First-principles data

Formula & Symmetry & Case & Theory & Remark & Result & measured \\
\hline
Ti3Cr2Si3 & P63/mcm & - & r2SCAN+SOC & - & density of states N(E) averaged over approximately E_F ± 0.4 eV 0.698 states/eV per atom & - \\
tetragonal Rb4IrO4 (rubidium iridium oxide) & I4/m & (100) face, 16.3 Å slab & DFT (PBEsol) & not the ground state & surface energy 0.4 J/m^2 & - \\
monoclinic ordered Bi2S1.5Te1.5 & Cm & neutral Te on the Bi site (Te_Bi) (site 3 of 4), 30-atom host supercell & HSE06 hybrid DFT & - & calculated largest gap near E_F 0.329 eV; calculated HOMO-LUMO energy gap ΔE_HL 0.000 eV & undoped Bi2S1.5Te1.5 (alloy, R-3m): band gap = 0.2 eV (ARPES at 10-80 K) \\
tetragonal Ba4SnF10 (barium tin fluoride) & I4/m & (100) face, 9.6 Å slab & r2SCAN meta-GGA & - & electron affinity (EA) 0.7 eV & - \\
orthorhombic ordered Mg0.4Zn0.6S & Imm2 & (100) face, 5.8 Å slab & PET-OMat-S+D3(BJ) (machine-learned potential) & - & surface energy 0.7 J/m^2 & - \\
Pb3TeO4I2 & Amm2 & - & HSE06 hybrid DFT & - & E_f -1.0 eV atom⁻¹ & - \\
cubic Ir-Cu-Al compound IrCuAl2 & Fm-3m & Zn substitutional on Al (Zn_Al), 1/16 substitution & r2SCAN meta-GGA & - & substitution energy 0.8 eV & - \\
BaSn2Te3 & P-1 & (010) surface, 20.9 Å film & DFT (PBEsol) & - & calculated direct band gap 0.556 eV & - \\
trigonal KCrS2 (potassium chromium disulfide) & P-3m1 & (11-20) face, 7.2 Å slab & TPSS & - & valence band maximum below the vacuum level 3.3 eV & - \\
orthorhombic CsK2Br3 (cesium potassium bromide) & Immm & (010) face, 13.7 Å slab & r2SCAN meta-GGA & - & calculated direct band gap 4.983 eV & - \\
KAuGa2Te4 & I-4 & - & r2SCAN meta-GGA & doubtful: the cell and its end members may not have kept one structure & ΔH_mix relative to AuGaTe2 (I-42d) and KGaTe2 (I-42d) 111.9 meV atom⁻¹ & - \\
CaAlSi & I41md & (100) surface, 4.2 Å film & DFT (PBEsol) & - & surface energy 1.0 J/m^2 & - \\
YMnCrSi2 & I-4m2 & La substituting for Y, 1 in 5 & PBEsol+DMFT & - & maximum PM-phase persistent d-shell moment 2.085 μB; largest equal-time local magnetic moment of any d shell 2.702 μB & - \\
β-tungsten diphosphide & - & - & HSE06 hybrid DFT & - & density of states N(E) averaged over approximately E_F ± 0.4 eV 0.131 states/eV per atom & - \\
trigonal SeSn3Te2 & P-3m1 & (11-20) face, 4.4 Å slab & WC & - & electron affinity (EA) 3.6 eV & - \\
tetragonal Mg-La-Sn compound MgLaSn & I4/mmm & - & DFT (PBEsol) & - & cell volume per atom 28 Å³/atom & - \\